CoAsS [P213, #198] by r2SCAN meta-GGA → mass per unit volume 6.423 g cm⁻³, average distance from each atom to its closest neighbor 2.286 Å, lattice parameter a 5.557 Å, d_min(Co–any atom) 2.284 Å; vs experiment: density = 6330 kg/m³ (cobaltite), a = 5.6 Å (cobaltite, cubic (NiSbS type))
Ti3MoNi4 [R-3m, #166] by r2SCAN meta-GGA → mass per unit volume 7.404 g cm⁻³, average distance from each atom to its closest neighbor 2.429 Å, lattice parameter a 4.164 Å, cell parameter along the c axis 21.25 Å, d_avg (Ni site to first-shell neighbours) 2.685 Å
Nb2Mo3 [R-3m] by r2SCAN meta-GGA → mass per unit volume 9.538 g cm⁻³, average distance from each atom to its closest neighbor 2.748 Å, lattice parameter a 4.524 Å, cell parameter along the c axis 13.96 Å, mean bond length between the Nb site and its 14 nearest neighbours 2.961 Å
HfAg3 [P4/nmm, #129] by r2SCAN meta-GGA → mass per unit volume 11.23 g cm⁻³, average distance from each atom to its closest neighbor 2.919 Å, lattice parameter a 3.037 Å, cell parameter along the c axis 16.09 Å, mean bond length between the Hf site and its 12 nearest neighbours 3.036 Å
Ag2SiTe3 [Cm, #8] by DFT (PBEsol) → mass per unit volume 5.851 g cm⁻³, average distance from each atom to its closest neighbor 2.594 Å, lattice parameter a 7.826 Å, lattice parameter b 12.92 Å, cell parameter along the c axis 7.531 Å, β (conventional cell) 110.9 °
NaUF6 [R-3, #148] by DFT (PBEsol) → mass per unit volume 5.229 g cm⁻³, average distance from each atom to its closest neighbor 2.149 Å, lattice parameter a 7.300 Å, cell parameter along the c axis 7.741 Å, mean bond length between the Na site and its 12 nearest neighbours 2.874 Å; vs experiment: a = 5.41, c = 15.746 Å (single crystal, 100 K, single-crystal X-ray diffraction)
BiO2 [P42/mnm] by r2SCAN meta-GGA → mass per unit volume 8.657 g cm⁻³, average distance from each atom to its closest neighbor 2.224 Å, lattice parameter a 5.109 Å, cell parameter along the c axis 3.542 Å, d_min(Bi–any atom) 2.224 Å
LaO2 [Fm-3m, #225] by r2SCAN meta-GGA → mass per unit volume 6.019 g cm⁻³, average distance from each atom to its closest neighbor 2.483 Å, lattice parameter a 5.735 Å, d_min(La–any atom) 2.483 Å
Sn3Cd3Se5Te [P3m1] by DFT (PBEsol) → mass per unit volume 6.752 g cm⁻³, average distance from each atom to its closest neighbor 2.886 Å, lattice parameter a 4.150 Å, cell parameter along the c axis 20.05 Å, mean bond length between the Cd site and its 6 nearest neighbours 2.865 Å
C12H10I2CdN2O4 [P-1, #2] by HSE06+D3 → mass per unit volume 2.537 g cm⁻³, average distance from each atom to its closest neighbor 1.290 Å, lattice parameter a 4.087 Å, lattice parameter b 7.535 Å, cell parameter along the c axis 13.34 Å, mean bond length between the I site and its 6 nearest neighbours 3.120 Å
MoW3 [Cmcm, #63] by DFT (PBEsol) → mass per unit volume 17.19 g cm⁻³, average distance from each atom to its closest neighbor 2.726 Å, lattice parameter a 6.306 Å, lattice parameter b 8.912 Å, cell parameter along the c axis 4.451 Å, mean bond length between the W site and its 14 nearest neighbours 2.909 Å
TaCo2Ga [P4/mmm] by r2SCAN meta-GGA → mass per unit volume 11.63 g cm⁻³, average distance from each atom to its closest neighbor 2.576 Å, lattice parameter a 4.169 Å, cell parameter along the c axis 3.028 Å, mean bond length between the Co site and its 14 nearest neighbours 2.747 Å
CoAg6Cu5 [Immm] by r2SCAN meta-GGA → mass per unit volume 9.788 g cm⁻³, average distance from each atom to its closest neighbor 2.699 Å, lattice parameter a 3.951 Å, lattice parameter b 7.425 Å, cell parameter along the c axis 11.84 Å, mean bond length between the Ag site and its 12 nearest neighbours 2.738 Å
V2CrFe [Fm-3m, #225] by r2SCAN meta-GGA (remark: doubtful: a missing or small moment may come from starting with too little spin, or none) → mass per unit volume 7.407 g cm⁻³, average distance from each atom to its closest neighbor 2.481 Å, lattice parameter a 5.729 Å, mean bond length between the Cr site and its 8 nearest neighbours 2.481 Å
Cs2RbSbF6 [I4/m] by DFT (PBEsol) → mass per unit volume 4.393 g cm⁻³, average distance from each atom to its closest neighbor 2.419 Å, lattice parameter a 6.726 Å, cell parameter along the c axis 9.809 Å, mean bond length between the Sb site and its 6 nearest neighbours 2.206 Å
Mo2Co3Al [Cmmm] by r2SCAN meta-GGA → mass per unit volume 8.906 g cm⁻³, average distance from each atom to its closest neighbor 2.426 Å, lattice parameter a 4.198 Å, lattice parameter b 13.01 Å, cell parameter along the c axis 2.702 Å, mean bond length between the Mo site and its 8 nearest neighbours 2.603 Å